| compound | symmetry | case | functional | remark | result | lab value |
|---|---|---|---|---|---|---|
| beta-tin | No. 141 | +6.75% shear, axes [110] and [001] | optB86b-vdW | - | calculated band gap 0.00 eV | unstrained Sn (I41/amd): band gap = 0 eV (a metal, no gap) |
| TiAg2S2Te | No. 36 | - | HSE06 | - | volume 25.7 Å³/atom | - |
| Al4Ga3InN8 | No. 156 | uniaxial strain ∥ [0001]: +1.5% | GGA-PBEsol | - | hole mass (harmonic mean over directions) 0.744 m_e; energy relative to the unstrained cell 2.589 meV/atom; uniaxial stress, positive in tension 4.997 GPa | - |
| Ga2Cu4AgLiS8 | No. 38 | biaxially strained by -1% in the (010) plane | PET-OMAD-S (machine-learned potential) | - | volume 18.3 Å³/atom | - |
| Ga3Cu3SiSe8 | No. 81 | - | GGA-PBEsol | - | volume 21.9 Å³/atom | - |
| As4Se5 | No. 11 | - | evGW@r²SCAN | - | calculated smallest direct gap 2.688 eV | - |
| ZrHfSeS5 | No. 6 | - | rev-vdW-DF2 | - | formation energy -1.35 eV/atom | - |
| NiPt2Co3Fe2 | No. 119 | - | GGA-PBEsol | - | magnetic moment 1.49 μB/atom | - |
| BiSr2SbO2S3 | No. 1 | - | HSE06 | - | volume 22.4 Å³/atom | - |
| InWCl6 | No. 216 | - | GGA-PBEsol | - | formation energy -0.90 eV/atom | - |
| RbAg2AuS2 | C2/c | - | MACE-MPA-0 (machine-learned potential) | - | formation energy -0.46 eV/atom | - |
| 1T'-TaTe2 | C2/m | +1.5% biaxial strain in the (100) plane | r²SCAN+D3(BJ) | - | volume 26.9 Å³/atom | unstrained TaTe2 (C2/m): volume = 26.32 Å³/atom (diffraction) |
| Al2Se3 | Pna21 | +1.6% uniaxial strain along [100] | GGA-PBEsol | - | hole mass (harmonic mean over directions) 0.305 m_e; energy relative to the unstrained cell 1.522 meV/atom; uniaxial stress, positive in tension 1.452 GPa | - |
| CuCo2Ca2 | No. 71 | FM configuration | HSE12s | doubtful: the run may have ended in a false, metastable or unconverged electronic or spin state | magnetic moment 0.56 μB/atom | - |
| Pt3PdCo4 | No. 187 | - | MACE-MPA-0 (machine-learned potential) | - | lowest optical phonon at the zone centre (negative if imaginary) 82.45 cm⁻¹ | - |
| Ag4InSnSb2 | P-4m2 | - | PET-MAD-S 1.6 (machine-learned potential) | - | volume 22.3 Å³/atom | - |
| Pd3CoHf8 | No. 123 | - | MACE-MPA-0 (machine-learned potential) | - | shear modulus (Hill average) 53.37 GPa; Young's modulus (Hill average) 141.7 GPa; elastic constant C11 215.4 GPa; elastic constant C12 78.01 GPa; elastic constant C13 118.5 GPa; elastic constant C33 173.4 GPa | - |
| AlTaNi2 | P4/mmm | - | GGA-PBEsol | - | formation energy -0.46 eV/atom | - |
| MnCu2AgSe4 | No. 39 | - | MACE-MPA-0 (machine-learned potential) | - | bulk modulus 55 GPa | - |
| NiFe13 | No. 38 | - | PET-OMat-S (machine-learned potential) | without LO-TO splitting | highest zone-center phonon 310 cm-1 | - |
| Al6PAs2Sb3 | No. 8 | - | HSE06 | - | calculated band gap 1.37 eV | - |
| InAlNSb | Pmc21 | - | r²SCAN | - | volume 20.4 Å³/atom | - |
| CuAlBaS3 | No. 63 | - | GGA-PBEsol | doubtful | hole mass (harmonic mean over directions) 0.826 m_e | - |
| cubic perovskite sodium niobium oxide | - | P = 2 GPa | HSE06 | - | volume 12.0 Å³/atom | NaNbO3 (Pm-3m) at ambient pressure: volume = 12.24 Å³/atom (diffraction) |
| CdNi7 | No. 225 | fixed Ni7Zn cell | TM | doubtful | magnetic moment 0.40 μB/atom | - |
| Li3Ni12Co | No. 123 | - | PET-OMat-S (machine-learned potential) | without LO-TO splitting | highest zone-center phonon 478 cm-1 | - |
| Eu2PBr | R-3m | +1% uniaxial strain along [11-20] | r²SCAN | - | magnetic moment 3.49 μB/atom | - |
| Zr3TiC2Sn2 | P3m1 | - | r²SCAN | - | lattice constant a 3.326 Å; lattice constant c 14.43 Å; density 7.002 g/cm³; mean distance to the nearest neighbour 2.456 Å | - |
| PtMgLiAs | No. 216 | - | rMS-RPBEl | - | volume 15.4 Å³/atom | - |
| Sn2Co3Cr2 | No. 160 | biaxially strained by +2% in the (0001) plane | GGA-PBEsol | - | density of states within about 0.2 eV of the Fermi level 1.089 states/eV per atom; spin polarisation near the Fermi level 87.67 %; largest spin moment on one atom 2.486 μB; energy relative to the unstrained cell 10.64 meV/atom; mean in-plane stress, positive in tension 6.026 GPa | - |
| Pb2GeO4 (lead orthogermanate) | No. 139 | - | GGA-PBEsol | - | volume 13.5 Å³/atom | - |
| Nb3Hf2Te4 | No. 8 | +1.2% shear, axes [001] and [010] | HSE06 | - | calculated band gap 0.00 eV | - |